Simulation summary

At the LAK level, the (110) surface of AlN (F-43m) (7.8 Å film) shows a calculated minimum direct energy gap of 3.362 eV. As measured, AlN (F-43m) has a smallest direct gap of 5.93 eV (film, spectroscopic ellipsometry).

At the PBE+D3(BJ) level, a (11-20)-oriented surface of Al2GaPAs2 (No. 156) (5.9-Å-thick slab) shows a calculated minimum direct energy gap of 0.458 eV.

According to GLLB-SC, rock-salt calcium sulfide (No. 225) has a calculated minimum direct energy gap of 5.349 eV. In experiments on CaS (Fm-3m), the smallest direct gap is 5.3 eV.

At the PBE+D3(BJ) level, antimony trisulfide (Sb2S3) (No. 166) shows a calculated minimum direct energy gap of 0.205 eV. In the lab, Sb2S3 (Pnma) shows a smallest direct gap of 1.72 eV (single crystal, direct, optical absorption).

According to HSE06@PBE, a (010)-oriented surface of Zn3STe2 (No. 8) (18.9-Å-thick slab) has a calculated minimum direct energy gap of 1.921 eV.

According to HSEsol, the (11-20) surface of InAl2P2As (P3m1) (8.0 Å film) has a calculated minimum direct energy gap of 2.171 eV.

At the HSE06@PBE level, a (11-20)-oriented surface of Ba2PCl (No. 166) (11.4-Å-thick slab) shows a calculated minimum direct energy gap of 1.502 eV.

According to HSE06@PBE, a (110)-oriented surface of indium phosphide (InP) (8.4-Å-thick slab) has a calculated minimum direct energy gap of 1.805 eV. Measurements on bulk InP (zincblende, F-43m) find a band gap of 1.29 eV (300 K).

At the HSE06@PBE level, a (001)-oriented surface of rock-salt yttrium nitride (7.4-Å-thick slab) shows a calculated minimum direct energy gap of 1.480 eV. Measurements on bulk YN (Fm-3m) find a smallest direct gap of 1.45 eV (powder, optical absorption edge).

According to rev-vdW-DF2, a freestanding sheet of Sn2ZrS6 (No. 12) (1-layer) has a calculated minimum direct energy gap of 1.315 eV.

According to PBEsol, a (010)-oriented surface of CdSbS2Br (No. 12) (5.9-Å-thick slab) has a calculated minimum direct energy gap of 1.005 eV.

According to HSE06, rhombohedral aluminum carbide has a calculated minimum direct energy gap of 2.934 eV.

At the LAK level, a freestanding sheet of Cd2AsBr (No. 160) (1-layer) shows a calculated minimum direct energy gap of 0.215 eV.

According to PBEsol, LaTaO4 (C2/m) has a calculated minimum direct energy gap of 4.144 eV.

According to HSE06@PBE, Al2GeSiO7 (Cm) has a calculated minimum direct energy gap of 5.590 eV.

At the r²SCAN level, a freestanding sheet of MoSTe (No. 8) (1-layer) shows a calculated minimum direct energy gap of 1.356 eV.

At the HSE06@PBE level, a (110) film of PbSnTe2 (about 10 Å thick ({100} on the underlying cubic axes), with Ge for the outermost Sn) shows a calculated minimum direct energy gap of 0.741 eV.

At the LDA level, a sheet of In2TeSe (Pmn21) (2 layers) shows a calculated minimum direct energy gap of 0.880 eV.

According to HSE06@PBE, HZO (HfZrO4) (No. 7) has a calculated minimum direct energy gap of 6.268 eV.

At the PW91 level, a (11-20)-oriented surface of CaBaF4 (No. 166) (4.1-Å-thick slab) shows a calculated minimum direct energy gap of 5.737 eV.

According to HSE06, a (010)-oriented surface of Cd3MgO4 (No. 38) (8.6-Å-thick slab) has a calculated minimum direct energy gap of 1.935 eV.

At the PBE level, a (100)-oriented surface of SnSiO4 (No. 31) (5.9-Å-thick slab) shows a calculated minimum direct energy gap of 1.376 eV.

According to HSE06, the (110) surface of ZnSnSb2 (I-42d) (4.5 Å film) has a calculated minimum direct energy gap of 1.320 eV. Measurements on bulk ZnSnSb2 (I-42d) find a band gap of 0.4 eV.

At the PBE level, a freestanding sheet of HfSSe (No. 164) (3-layer stack) shows a calculated minimum direct energy gap of 1.528 eV.